DFT results

When cubic Hf3N4 [I-43d] is calculated with MS2, the ΔHf is -1.64 eV/atom.
When NbCsB2O6 [Pmn21] is calculated with r²SCAN+D3, the ΔHf is -2.72 eV/atom.
We ran BLYP on Ga2SrS4 [Fddd] and found that its ΔHf is -1.22 eV/atom.
When MgTa2O6 [P42/mnm] is calculated with RPBE, the ΔHf is -2.70 eV/atom.
As measured, OsSb2 (Pnnm) has a formation enthalpy of -22.2 kJ/mol (powder, high-temperature direct synthesis calorimetry). When marcasite-type OsSb2 is calculated with DFT (PBEsol), the ΔHf is -0.02 eV/atom.
Experiment gives Fe2CdO4 (Fd-3m) a formation enthalpy of -1065 kJ/mol, or -1.5769 eV/atom (298 K). We ran r²SCANh on spinel Fe2CdO4 and found that its ΔHf is -1.64 eV/atom.
In experiments on LaSe (Fm-3m), the formation enthalpy is -398.5 kJ/mol (298.15 K, derived from measured atomisation enthalpy, Knudsen effusion mass spectrometry). When rocksalt LaSe [Fm-3m] is calculated with PET-MAD (a learned potential that was trained on r²SCAN), at its own relaxed structure and not DFT's, the ΔHf is -2.26 eV/atom.
When Rb2S (Fm-3m) is measured, the formation enthalpy is -354 kJ/mol (cubic, 298 K). We ran DFT-LDA on antifluorite Rb2S [Fm-3m] and found that its ΔHf is -1.10 eV/atom.
As measured, Rh2Sm (Fd-3m) has a formation enthalpy of -0.6789 eV/atom (direct synthesis calorimetry at 1273 K). When cubic Laves phase Rh2Sm is calculated with MACE-MPA-0 (a learned potential that was trained on PBE), at its own relaxed structure and not DFT's, the ΔHf is -0.70 eV/atom.
Measurements on ScAu2 (I4/mmm) find a formation enthalpy of -250.2 kJ/mol, or -0.8644 eV/atom (high-temperature direct synthesis calorimetry). We ran B3LYP on ScAu2 [I4/mmm] and found that its ΔHf is -0.91 eV/atom.
When marcasite-type RuP2 [Pnnm] is calculated with LAK, the ΔHf is -0.60 eV/atom.
Experiment gives Rb2CO3 (P21/c) a formation enthalpy of -1179 kJ/mol (298 K). We ran PBE0 on Rb2CO3 [P21/c] and found that its ΔHf is -1.80 eV/atom.
When ZnS (zincblende, F-43m) is measured, the formation enthalpy is -206 kJ/mol (298.15 K). When 2H-ZnS is calculated with HSE06 hybrid DFT, the ΔHf is -0.97 eV/atom.
We ran HSE06 hybrid DFT on Ag2Gd [I4/mmm] and found that its ΔHf is -0.26 eV/atom.
When PbSiO3 (P2/c) is measured, the formation enthalpy is -273.83 kcal/mol (alamosite). When PbSiO3 [P2/c] is calculated with B3LYP, the ΔHf is -2.36 eV/atom.
Experimentally, Mn2B (I4/mcm) has a formation enthalpy of -91.6 kJ/mol (tetragonal, 298 K). When tetragonal Mn2B [I4/mcm] is calculated with LAK, the ΔHf is -0.07 eV/atom.